{"formula": "SnSSe", "sg": "P2", "xc": "rev-vdW-DF2", "remark": "doubtful: it relaxed to a cell whose proportions differ from the given one's by over 8%", "computed band gap [eV]": 0.0, "expt.": "SnSSe (alloy, P-3m1): band gap 1.59 eV (nanostructure, diffuse reflectance)"}
{"formula": "HfTiAsP", "sg": "P6_3mc", "xc": "PBEsol", "elastic constant C33 [GPa]": 248.1, "elastic constant C44 [GPa]": 139.7, "Poisson's ratio (Hill average)": 0.239, "longitudinal speed of sound in a polycrystal [km/s]": 5.691, "transverse speed of sound in a polycrystal [km/s]": 3.333, "elastic Debye temperature [K]": 427.8}
{"formula": "CoNiAs", "sg": "P4/nmm", "xc": "MACE-MPA-0 (machine-learned potential)", "lowest optical phonon at the zone centre (negative if imaginary) [cm⁻¹]": 63.40}
{"formula": "CoPd7", "sg": "Fm-3m", "xc": "HSE12", "bulk modulus [GPa]": 168}
{"formula": "Pb3Hg2S4Te", "sg": "R3m", "case": "at 6 GPa", "xc": "SCAN", "computed band gap [eV]": 0.0}
{"formula": "Hf3Si2N", "sg": "P-3m1", "xc": "r2SCAN", "remark": "doubtful: it relaxed to a cell whose proportions differ from the given one's by over 8%", "density of states within about 0.2 eV of the Fermi level [states/eV per atom]": 0.529}
{"formula": "Fe3Co2Pt4Ni3", "sg": "P2/m", "xc": "r2SCAN", "remark": "doubtful: it includes the strain energy of another functional's geometry", "energy of formation [eV/atom]": -0.2}
{"formula": "Rh2Pd2SbAs", "sg": "P4mm", "xc": "HSE06", "volume [Å³/atom]": 16}
{"formula": "ZrGeO4 (zirconium germanate)", "sg": "I-4m2", "xc": "r2SCAN", "computed smallest direct gap [eV]": 4.074}
{"formula": "InSbSSe2", "sg": "P3m1", "xc": "r2SCAN+rVV10", "hole mass (harmonic mean over directions) [m_e]": 0.521}
{"formula": "MnPt4Li3", "sg": "Pmmm", "xc": "PBEsol", "density of states within about 0.2 eV of the Fermi level [states/eV per atom]": 0.499, "spin polarisation near the Fermi level [%]": 16.25, "shear modulus (Hill average) [GPa]": 54.80, "Young's modulus (Hill average) [GPa]": 143.5, "largest spin moment on one atom [μB]": 3.650, "Poisson's ratio (Hill average)": 0.310}
{"formula": "Ca2Pt2Ga", "sg": "Immm", "xc": "r2SCAN", "density [g/cm³]": 8.496, "mean distance to the nearest neighbour [Å]": 2.751, "lattice constant a [Å]": 4.194, "lattice constant b [Å]": 5.667, "lattice constant c [Å]": 8.882, "mean distance from the Ga site to its 4 nearest neighbours [Å]": 2.547}
{"formula": "NaNbF3", "sg": "Imma", "xc": "PBEsol", "lowest optical phonon at the zone centre (negative if imaginary) [cm⁻¹]": -215.6}
{"formula": "MgLa2GeO6", "sg": "R-3", "case": "-3% biaxial strain in the (0001) plane", "xc": "WC", "mean electron mass [m_e]": 1.16}
{"formula": "V2Ru3Ir3", "sg": "R-3m", "case": "+5.4% shear strain between [0001] and [11-20]", "xc": "HSE06", "energy relative to the unstrained cell [meV/atom]": 19.69, "shear stress [GPa]": 9.146}
{"formula": "Zr2IrRh3", "sg": "R-3m", "xc": "N12", "computed band gap [eV]": 0.0}
{"formula": "C12H16CdN2S8", "sg": "C2/m", "case": "+0.8% biaxial strain parallel to (010)", "xc": "rVV10", "energy relative to the unstrained cell [meV/atom]": 0.182, "mean in-plane stress, positive in tension [GPa]": 0.222}
{"formula": "NaNi2In2", "sg": "C2/m", "xc": "PBEsol+SOC", "density of states within about 0.2 eV of the Fermi level [states/eV per atom]": 0.574}
{"formula": "Ti3FeS6", "sg": "R-3", "xc": "MACE-MPA-0 (machine-learned potential)", "volume [Å³/atom]": 17}
{"formula": "Cr3NbZr2N6", "sg": "P3m1", "case": "lattice fixed to that of Cr3NbTi2N6", "xc": "PBEsol", "mean distance to the nearest neighbour [Å]": 2.052, "mean distance from the Zr site to its 6 nearest neighbours [Å]": 2.184}
{"formula": "HfTiCSi", "sg": "Pm", "xc": "r2SCAN", "lattice constant a [Å]": 4.830, "lattice constant b [Å]": 3.243, "lattice constant c [Å]": 7.281, "density [g/cm³]": 7.846, "mean distance to the nearest neighbour [Å]": 2.225, "β of the conventional cell [°]": 98.53}
{"formula": "Be2Zn3S3Te2", "sg": "R3m", "xc": "r2SCAN+rVV10", "computed band gap [eV]": 1.1}
{"formula": "Mn2Li3Au3", "sg": "Pmmm", "xc": "HSE06", "remark": "not the ground state", "volume [Å³/atom]": 17}
{"formula": "GeSi2", "sg": "P-3m1", "case": "-1.2% biaxial strain in the (0001) plane", "xc": "SevenNet-0 (machine-learned potential)", "volume [Å³/atom]": 21}
{"formula": "HfTiZr4Si4", "sg": "P4/m", "case": "+2% biaxial strain parallel to (001)", "xc": "LDA", "density of states within about 0.2 eV of the Fermi level [states/eV per atom]": 0.898}
{"formula": "ScGa2BN4", "sg": "R3m", "case": "on the lattice of ScAl2BN4", "xc": "rev-vdW-DF2", "hole mass (harmonic mean over directions) [m_e]": 0.699}
{"formula": "In3GaAs3Sb", "sg": "Amm2", "case": "lattice fixed to that of In3GaP3Sb", "xc": "HSE06", "computed smallest direct gap [eV]": 0.769, "shear modulus (Hill average) [GPa]": 30.96, "Young's modulus (Hill average) [GPa]": 82.30, "Poisson's ratio (Hill average)": 0.329, "longitudinal speed of sound in a polycrystal [km/s]": 4.509, "transverse speed of sound in a polycrystal [km/s]": 2.276}
{"formula": "Zr2PbC MAX phase", "xc": "BEEF-vdW", "energy of formation [eV/atom]": -0.7}
{"formula": "ZnAl2GeN4", "sg": "I-42m", "xc": "LDA", "volume [Å³/atom]": 11}
{"formula": "MnCo4Ni4", "sg": "I4/mmm", "xc": "WC", "remark": "doubtful: it includes the strain energy of another functional's geometry", "energy of formation [eV/atom]": 0.0}
{"formula": "V5RhIn2", "sg": "P-4m2", "xc": "r2SCAN", "density of states within about 0.2 eV of the Fermi level [states/eV per atom]": 0.625}
{"formula": "La4CuAg5", "sg": "Amm2", "xc": "PBEsol", "density of states within about 0.2 eV of the Fermi level [states/eV per atom]": 0.843, "shear modulus (Hill average) [GPa]": 16.69, "Young's modulus (Hill average) [GPa]": 45.55, "Poisson's ratio (Hill average)": 0.365, "longitudinal speed of sound in a polycrystal [km/s]": 3.153, "transverse speed of sound in a polycrystal [km/s]": 1.454}